With GGA-PBEsol, we obtain for germanium dioxide (GeO2) in C222_1 a min. optical phonon freq. at Γ (imag. as negative) of -67.26 cm-1, an average high-frequency dielectric constant of 2.770 and a zero-frequency electronic refractive index (directional average) of 1.664. As measured, GeO2 (P42/mnm) has an electronic permittivity of 4.4 (along c). As measured, GeO2 (quartz, P3121) has a refractive index of 1.735.
With GGA-PBEsol, we obtain for SnHf3O8 in P-43m a min. optical phonon freq. at Γ (imag. as negative) of 115.4 cm-1, an average high-frequency dielectric constant of 5.140, a zero-frequency electronic refractive index (directional average) of 2.267 and an optical birefringence (extraordinary minus ordinary) of 0.000.